Cs3Er2Br9 (R-3c): calculated and measured properties

Volume: expt.: 35.51 Å³/atom (diffraction) | calculated: r2SCAN+rVV10 35.54 Å³/atom